DFT results

DFT-r2SCAN predicts that a neutral Ag-on-Sn antisite in Ag2SnSiTe4 (Fmm2) (32-atom cell) has a theoretical widest gap near the Fermi level of 0.688 eV and a theoretical gap between filled and empty levels of 0.000 eV.

DFT-HSE06 gives substitutional Ba on the Cs site in Cs₂KMoF₆ (#225) (sublattice concentration 1/6) a net spin moment of the cell of 8 μB and a largest spin moment on one atom of 1.984 μB.

RS-DDH predicts that substitutional C on the S site (site 1 of 3) in wurtz-stannite AgCd₂GaS₄ (sublattice concentration 1/16) has a theoretical gap between filled and empty levels of 1.251 eV, a net spin moment of the cell of 2 μB and a largest spin moment on one atom of 0.650 μB.

DFT-HSE06 gives the (110) face of Ti₃RuPd₄ (#123) (slab thickness = 6.7 Å) a density of states within about 0.2 eV of the Fermi level of 0.624 states/eV per atom.

When KV3O8 (P21/m) is measured, a = 4.974, b = 8.379, c = 7.636 Å (powder XRD, on the paper's own axes). DFT-r2SCAN predicts that KV3O8 (P21/m) has a lattice constant a of 5.002 Å, a lattice constant b of 8.396 Å and a lattice constant c of 7.703 Å.

r2SCAN+D3(BJ)-ATM gives Sc₅Cu₅O₁₃ (#1) a largest spin moment on one atom of 0.594 μB.

DFT-r2SCAN predicts that HfRh₂Zn (#225) has a lattice constant a of 6.227 Å.

r2SCAN+D3(BJ)-ATM predicts that ordered Cd₀.₂₅Zn₀.₇₅Se₀.₅Te₀.₅ (#156) has a hole mass (harmonic mean over directions) of 0.302 m_e.

In the lab, Nb (Im-3m) shows a volume of 18.07 Å³/atom (diffraction). DFT-r2SCAN predicts that Nb (#66) has a volume of 18 Å³ per atom.

DFT-PBEsol predicts that a neutral Pd monovacancy in Fe₃PtPd₂ (#65) (simulation box of 36 atoms) has a density of states within about 0.4 eV of the Fermi level of 0.806 states/eV per atom, a spin polarisation near the Fermi level of -49.94 %, a net spin moment of the cell of 58.6 μB and a largest spin moment on one atom of 2.974 μB.

r2SCAN+SOC gives the (100) face of Nb₂IrSi₂ (#127) (slab thickness = 12.2 Å) a density of states within about 0.2 eV of the Fermi level of 0.575 states/eV per atom.

DFT-r2SCAN gives KTlI₂ (#166) a theoretical widest gap near the Fermi level of 3.464 eV and a theoretical gap between filled and empty levels of 3.464 eV.

DD-PBE0 predicts that a neutral O monovacancy (next to 1 Mn and 2 Sc) in Sc₂MnTeO₈ (#65) (simulation box of 24 atoms) has a theoretical widest gap near the Fermi level of 2.454 eV, a theoretical gap between filled and empty levels of 2.454 eV, a net spin moment of the cell of 8 μB and a largest spin moment on one atom of 3.432 μB.

DFT-r2SCAN predicts that the (100) face of ordered Rb₀.₈K₀.₂F (#139) (slab thickness = 3.9 Å) has a theoretical band gap of 5.5 eV.

DFT-HSE06 predicts that the (0001) face of Ag₆Al (#148) (slab thickness = 4.7 Å) has a work function of 4.4 eV.

DFT-PBEsol predicts that a neutral P-on-Ge antisite in MgGeP2 (P-4m2) (32-atom cell, from the pure elements) has a formation energy of 0.9 eV.

HSEsol gives substitutional Sr on the Ti site (15-fold site) in Ti₅Ge₃ (#193) (sublattice concentration 1/20) a density of states within about 0.4 eV of the Fermi level of 0.421 states/eV per atom.

optB88-vdW gives Li substituting for Ti in ramsdellite TiO2 (Pnma) (1 in 8) a net spin moment of the cell of 3 μB and a largest spin moment on one atom of 1.037 μB.

DFT-r2SCAN predicts that the (010) surface of TaWSi (Ima2) (9.0 Å film) has a density of states within about 0.2 eV of the Fermi level of 0.811 states/eV per atom.

DFT-PBEsol gives the (112̄0) face of Au₃Ag₂Sn₃ (#193) (slab thickness = 8.2 Å) a mean distance to the nearest neighbour of 2.779 Å, a distance between the film's outermost nuclei of 7.107 Å and a shortest distance between two atoms of 2.676 Å.

BLYP predicts that ordered Ag₄Al₁.₅Ga₁.₅ (#6) has a theoretical band gap of 0.0 eV.

DFT-PBEsol gives Ti substituting for As in BaZrAs2O8 (P-3) (1 in 6) a net spin moment of the cell of 1 μB and a largest spin moment on one atom of 0.329 μB.

DFT-r2SCAN predicts that Ag₃SF₂ (#71) has a formation energy of -0.9 eV per atom.

DFT-PBEsol predicts that alpha-Sr₂VO₄ has a formation energy of -2.9 eV per atom.